Computed values

Ge2 O6 Ti1 (C2, No. 5), +2.25% biaxial strain in the (001) plane
functional: GGA-PBEsol
volume: 16 Å³/atom

Cd1 Mg1 O3 Zn1 (Imm2, No. 44), +3% uniaxial strain along [100]
functional: TASK
calculated smallest direct gap: 2.048 eV

Au1 Co1 Fe2 (P4/mmm, No. 123), -4.5% biaxial strain in the (110) plane, other dimensions held
functional: EAM (force field)
energy relative to the unstrained cell: 78.86 meV/atom
mean in-plane stress, positive in tension: -25.87 GPa

TaNb2CN2 (Imm2), +3% biaxial strain in the (001) plane, other dimensions held
functional: r²SCAN
mean distance to the nearest neighbour: 2.214 Å
shortest distance from C to its first shell of neighbours: 2.154 Å
longest distance from C to its first shell of neighbours: 2.261 Å

ordered GaP$_{0.2}$As$_{0.8}$ (I$\bar{4}$, No. 82), -1.5% biaxial strain in the (001) plane
functional: PBE+D3(BJ)
calculated smallest direct gap: 0.548 eV
observed: unstrained GaP0.2As0.8 (alloy, F-43m): band gap 1.62 eV (300 K)

Mo1 S1 Se1 (P6$_3$mc, No. 186)
functional: GFN1-xTB (tight binding)
remark: doubtful: it relaxed to a cell whose proportions differ from the given one's by over 8%
volume: 19 Å³/atom

Al1 Hf1 Zn2 (P4/mmm, No. 123), on the lattice of HfZn2Ga
functional: PET-OMat-S (machine-learned potential)
bulk modulus: 104 GPa

MoFeGa (I4mm), +2.4% uniaxial strain along [001]
functional: AM05
remark: doubtful
volume: 13 Å³/atom

Co7 Fe1 (Cmm2, No. 35), +2% uniaxial strain along [010]
functional: EAM (force field)
volume: 11 Å³/atom

Al3GaSe6 (R3)
functional: GGA-PBE
elastic constant C13: 39.03 GPa
elastic constant C33: 128.8 GPa
elastic constant C44: 25.79 GPa
Poisson's ratio (Hill average): 0.303
longitudinal speed of sound in a polycrystal: 4.852 km/s
transverse speed of sound in a polycrystal: 2.581 km/s

Cu2InAlO4 (P2/m), -1.6% biaxial strain in the (001) plane
functional: PBEsol+U
remark: doubtful
hole mass (harmonic mean over directions): 1.248 m_e

ordered Hf$_{0.75}$Zr$_{0.25}$O$_2$ (Amm2, No. 38), +2% uniaxial strain along [001]
functional: GGA-PBEsol
remark: without LO-TO splitting
highest zone-center phonon frequency: 687 cm-1

Dy4V6Os7 (Im-3m)
functional: GGA-PBE
formation energy: 0.0 eV/atom

copper antimony ditelluride (R3m, No. 160), at 2 GPa
functional: LDA
density of states within about 0.2 eV of the Fermi level: 0.451 states/eV per atom
mean Fermi velocity: 4.812 10⁵ m/s

ordered PdGe$_{0.5}$Si$_{0.5}$ (Pmn2$_1$, No. 31)
functional: SevenNet-l3i5 (machine-learned potential)
shear modulus (Hill average): 29.85 GPa
Young's modulus (Hill average): 83.46 GPa
Poisson's ratio (Hill average): 0.398
longitudinal speed of sound in a polycrystal: 4.644 km/s
transverse speed of sound in a polycrystal: 1.912 km/s
elastic Debye temperature: 255.9 K

cadmium chloride (R$\bar{3}$m, No. 166), -2% uniaxial strain along [11-20]
functional: PBE+D3(BJ)
volume: 25 Å³/atom
observed: unstrained CdCl2 (R-3m): volume 24.94 Å³/atom (diffraction)

Mg5Zn2O7 (R-3m), +4.5% uniaxial strain along [11-20]
functional: GGA-PBEsol
volume: 10 Å³/atom

Co6 Ge5 Si1 Ti1 (P6mm, No. 183), -1.5% uniaxial strain along [0001]
functional: GGA-PBEsol
mean transverse strain: 0.465 %

Co1 Fe1 Ni1 Pt1 (Pm, No. 6)
functional: GGA-PBEsol
lattice constant a: 6.991 Å
lattice constant b: 2.611 Å
lattice constant c: 8.565 Å
density: 12.86 g/cm³
mean distance to the nearest neighbour: 2.484 Å
β of the conventional cell: 114.0 °

ordered CuGa$_{0.5}$Al$_{0.5}$O$_2$ (C2/m, No. 12)
functional: PBEsol+U
remark: doubtful
hole mass (harmonic mean over directions): 2.352 m_e

Bi3 Ge1 Sc1 Se7 (P3m1, No. 156), +1.8% shear strain between [0001] and [11-20]
functional: rev-vdW-DF2
calculated band gap: 0.6 eV

strontium iodide (Pnma, No. 62), -0.75% uniaxial strain along [100]
functional: GGA-PBEsol
calculated band gap: 3.6 eV

SnGe (Imm2), +1.2% biaxial strain in the (100) plane
functional: GGA-PBEsol
volume: 29 Å³/atom

Ag1 Mo2 Pt1 (Pmm2, No. 25)
functional: GGA-PBE
volume: 16 Å³/atom